GGA-PBEsol predicts that LiPd (P-6m2) (+3% biaxial strain in the (10-10) plane) has a density of 6.712 g/cm3, a mean nearest-neighbour distance of 2.647 Å, a shortest bond length from Pd to its first coordination sphere of 2.647 Å, a distance from Pd to its farthest first-shell neighbor of 2.824 Å and a strain along the (10-10) plane normal of -1.957 %.
GGA-PBEsol gives Cu6S4SeTe (P3m1) a density of 5.364 g/cm3, a mean nearest-neighbour distance of 2.249 Å, a cell length a of 3.685 Å and a ⟨d_NN⟩ (Cu site, 4-fold coordination) of 2.300 Å.
GGA-PBEsol predicts that Sc5AlN6 (C2/m) has a density of 4.322 g/cm3, a mean nearest-neighbour distance of 2.178 Å, a cell length a of 10.34 Å, a lattice parameter b of 3.120 Å, a c of 8.855 Å and a β angle of the conventional unit cell of 115.4 degrees.
DFT-LDA predicts that MnNi3 (Pm-3m) (-1.6% biaxial strain in the (110) plane) has a density of 9.473 g/cm3, a mean nearest-neighbour distance of 2.405 Å, a shortest bond length from Ni to its first coordination sphere of 2.405 Å, a distance from Ni to its farthest first-shell neighbor of 2.476 Å and a strain along the (110) plane normal of 1.294 %.
GGA-PBE predicts that ordered Hf0.5Zr0.5Si (P4/mmm) has a density of 6.959 g/cm3, a mean nearest-neighbour distance of 2.689 Å, a cell length a of 3.803 Å, a c of 5.378 Å and a ⟨d_NN⟩ (Si site, 6-fold coordination) of 2.689 Å.
GGA-PBE gives ZrCo6Ge6 (P6/mmm) a density of 8.451 g/cm3, a mean nearest-neighbour distance of 2.458 Å, a cell length a of 5.068 Å, a c of 7.779 Å and a ⟨d_NN⟩ (Zr site, 20-fold coordination) of 3.058 Å. When ZrCo6Ge6 (P6/mmm) is measured, the density is 8.45 g/cm³ and a = 5.061, c = 7.808 Å (diffraction).
GGA-PBE predicts that CuAu2TeS3I (Cm) has a density of 5.819 g/cm3, a mean nearest-neighbour distance of 2.381 Å, a cell length a of 10.22 Å, a lattice parameter b of 7.468 Å, a c of 6.259 Å and a β angle of the conventional unit cell of 105.1 degrees.
GGA-PBE predicts that α-MoB2 (P6/mmm) has a density of 7.401 g/cm3, a mean nearest-neighbour distance of 1.969 Å, a cell length a of 3.025 Å, a c of 3.328 Å and a shortest Mo nearest-neighbor distance of 2.412 Å. Experimentally, MoB2 (P6/mmm) has a density of 7780 kg/m³ (AlB2 type) and a = 3, c = 3.1 Å (hexagonal).
GGA-PBEsol predicts that Heusler CuNi2Sn has a density of 9.703 g/cm3, a mean nearest-neighbour distance of 2.554 Å, a cell length a of 5.898 Å and a ⟨d_NN⟩ (Cu site, 8-fold coordination) of 2.554 Å. In experiments on it, a = 5.934 Å (D0_3).
GGA-PBEsol gives CsCl-type OsSi a density of 14.29 g/cm3, a mean nearest-neighbour distance of 2.545 Å, a cell length a of 2.938 Å and a shortest Os nearest-neighbor distance of 2.545 Å. In the lab, it shows a density of 13.98 g/cm³ (CsCl type) and a = 2.96 Å (B2).
GGA-PBEsol gives ordered Mg0.5Cd1.5CuO3 (P3m1) a density of 6.016 g/cm3, a mean nearest-neighbour distance of 2.050 Å, a cell length a of 3.542 Å, a c of 14.85 Å and a ⟨d_NN⟩ (Cu site, 4-fold coordination) of 2.023 Å.
GGA-PBEsol predicts that AlWN2 (P6_3/mmc) has a density of 10.68 g/cm3, a mean nearest-neighbour distance of 2.066 Å, a cell length a of 2.826 Å, a c of 10.75 Å and a ⟨d_NN⟩ (Al site, 6-fold coordination) of 2.014 Å.
GGA-PBE gives spinel Y2CdS4 (Fd-3m) a density of 3.862 g/cm3, a mean nearest-neighbour distance of 2.633 Å, a cell length a of 11.29 Å and a ⟨d_NN⟩ (Y site, 6-fold coordination) of 2.741 Å. When it is measured, the density is 3.94 g/cm³ (spinel, X-ray density) and a = 11.216 Å (spinel).
GGA-PBEsol gives GaNbCGe (R3m) a density of 6.371 g/cm3, a mean nearest-neighbour distance of 2.090 Å, a cell length a of 3.225 Å, a c of 21.47 Å and a mean distance between the Nb site and its first-shell neighbors of 1.939 Å.
GGA-PBEsol predicts that LiPbBr3 (Pm-3m) has a density of 3.787 g/cm3, a mean nearest-neighbour distance of 3.161 Å, a cell length a of 5.839 Å and a ⟨d_NN⟩ (Li site, 12-fold coordination) of 4.128 Å.
r2SCAN+D3(BJ) predicts that Bi2As4SeTe8 (Cm) has a density of 6.758 g/cm3, a mean nearest-neighbour distance of 2.829 Å, a cell length a of 21.64 Å, a lattice parameter b of 4.132 Å, a c of 11.11 Å and a β angle of the conventional unit cell of 116.0 degrees.
GGA-PBEsol predicts that Ba3Al2ZrO8 (Cm) has a density of 6.134 g/cm3, a mean nearest-neighbour distance of 2.049 Å, a cell length a of 13.81 Å, a lattice parameter b of 3.742 Å, a c of 7.476 Å and a β angle of the conventional unit cell of 106.3 degrees.
GGA-PBE predicts that WNbCuAl5 (P4/mmm) has a density of 6.438 g/cm3, a mean nearest-neighbour distance of 2.689 Å, a cell length a of 3.803 Å, a c of 8.477 Å and a ⟨d_NN⟩ (Nb site, 12-fold coordination) of 2.773 Å.
GGA-PBEsol predicts that NaFeO2 (P4_12_12) (started as P212121) (remark: not the ground state) has a density of 3.275 g/cm3, a mean nearest-neighbour distance of 1.976 Å, a cell length a of 5.555 Å, a c of 7.285 Å and a shortest Fe nearest-neighbor distance of 1.873 Å. Experimentally, NaFeO2 (P41212) has a = 5.631, c = 7.377 Å (γ, 1373 K, neutron powder diffraction). Experimentally, NaFeO2 (phase not stated) has a density of 4.05 g/cm³.
GGA-PBEsol predicts that Sb (P4/mmm) has a density of 7.035 g/cm3, a mean nearest-neighbour distance of 3.047 Å, a cell length a of 3.071 Å, a c of 3.047 Å and a ⟨d_NN⟩ (Sb site, 6-fold coordination) of 3.063 Å. In the lab, Sb (grey, R-3m) shows a density of 6.68 g/cm³ (293 K).
GGA-PBEsol gives Zr2N2O (I4/mmm) a density of 4.291 g/cm3, a mean nearest-neighbour distance of 2.033 Å, a cell length a of 3.990 Å, a c of 11.01 Å and a ⟨d_NN⟩ (Zr site, 4-fold coordination) of 2.100 Å.
GGA-PBE predicts that Chevrel-phase Mo6LaSe8 has a density of 6.984 g/cm3, a mean nearest-neighbour distance of 2.580 Å, a cell length a of 9.570 Å, a c of 12.11 Å and a ⟨d_NN⟩ (La site, 2-fold coordination) of 2.939 Å. In the lab, Mo6LaSe8 (R-3) shows a = 9.52, c = 12 Å (rhombohedral, hexagonal axes).
GGA-PBE gives ZnY2Se4 (I-42m) a density of 4.727 g/cm3, a mean nearest-neighbour distance of 2.576 Å, a cell length a of 6.833 Å, a c of 8.412 Å and a ⟨d_NN⟩ (Y site, 4-fold coordination) of 2.781 Å.
GGA-PBEsol gives Na4PtPdC4 (P-3m1) a density of 4.067 g/cm3, a mean nearest-neighbour distance of 1.956 Å, a cell length a of 4.475 Å, a c of 10.39 Å and a ⟨d_NN⟩ (Na site, 9-fold coordination) of 2.914 Å.
GGA-PBE gives NaS (F-43m) a density of 1.435 g/cm3, a mean nearest-neighbour distance of 2.745 Å, a cell length a of 6.340 Å and a shortest Na nearest-neighbor distance of 2.745 Å. When NaS (α, Na2O2 type, P-62m) is measured, the density is 2.01 g/cm³.
GGA-PBE predicts that LaLuAl2O6 (R32) has a density of 7.228 g/cm3, a mean nearest-neighbour distance of 1.991 Å, a cell length a of 5.338 Å and a c of 12.96 Å.
GGA-PBE gives ZrGeO4 (I-4m2) a density of 4.916 g/cm3, a mean nearest-neighbour distance of 1.952 Å, a cell length a of 3.859 Å, a c of 10.34 Å and a ⟨d_NN⟩ (Ge site, 6-fold coordination) of 1.950 Å.
GGA-PBEsol predicts that Tl5Sb4Bi (Cm) has a density of 7.609 g/cm3, a mean nearest-neighbour distance of 2.889 Å, a cell length a of 8.259 Å, a lattice parameter b of 4.743 Å, a c of 19.32 Å and a β angle of the conventional unit cell of 97.91 degrees.
r2SCAN meta-GGA gives ZrNbN2 (Imma) a density of 7.745 g/cm3, a mean nearest-neighbour distance of 2.243 Å, a cell length a of 6.368 Å, a lattice parameter b of 8.993 Å and a c of 6.354 Å.
r2SCAN meta-GGA predicts that GeY2O4 (I4/mmm) has a density of 5.649 g/cm3, a mean nearest-neighbour distance of 2.037 Å, a cell length a of 3.899 Å, a c of 12.16 Å and a ⟨d_NN⟩ (Ge site, 6-fold coordination) of 2.029 Å.
GGA-PBE gives NbAl5 (P6_322) a density of 3.850 g/cm3, a mean nearest-neighbour distance of 2.810 Å, a cell length a of 5.007 Å, a c of 9.050 Å and a ⟨d_NN⟩ (Nb site, 12-fold coordination) of 2.849 Å.
GGA-PBEsol gives Sc3In2Al3N8 (C2/m) (C2/m order with 67% unlike pairs) a density of 5.465 g/cm3, a mean nearest-neighbour distance of 2.099 Å, a cell length a of 9.807 Å, a lattice parameter b of 4.448 Å, a c of 8.654 Å and a β angle of the conventional unit cell of 116.2 degrees.